At the HSE level, Zr2HfNbSe8 in C2/m (biaxially strained by -1% in the (100) plane) shows an electronic density of states near the Fermi level (within about 0.4 eV) of 0.289 states/eV per atom.
At the MVS level, GaAl4N3As2 in R3m shows an electronic density of states near the Fermi level (within about 0.2 eV) of 0.123 states/eV per atom.
At the MS2 level, In2Ga2PNAs2 in Pm shows a calculated band gap Eg of 0.00 eV.
According to GGA-PBEsol, Ti4C2PSe in P-6m2 has a min. optical phonon freq. at Γ (imag. as negative) of 151.5 cm-1, a ρph(300 K) in the ab plane of 21.46 micro-ohm cm, a phonon contribution to the c-axis resistivity at 300 K of 41.24 micro-ohm cm, a total EPC strength λ of 0.288 and an average distance an electron travels between collisions at 300 K of 7.072 nm.
At the sX-LDA level, Al2NP in Cm ([100] axis strained uniaxially by -2%) shows a calculated smallest direct gap of 0.594 eV.
According to HSE, Ba5SSe4 in Immm has a calculated band gap Eg of 2.86 eV.
According to SCAN+rVV10, Sc4Au6CuAg in I4mm has a calculated band gap Eg of 0.00 eV.
At the r²SCAN+D3(BJ) level, 3R-niobium disulfide (remark: without LO-TO splitting) shows a highest Γ-point phonon frequency of 392 cm-1. Experimentally, it has a highest zone-centre phonon of 450 cm⁻¹ (3-layer polytype, Raman spectroscopy).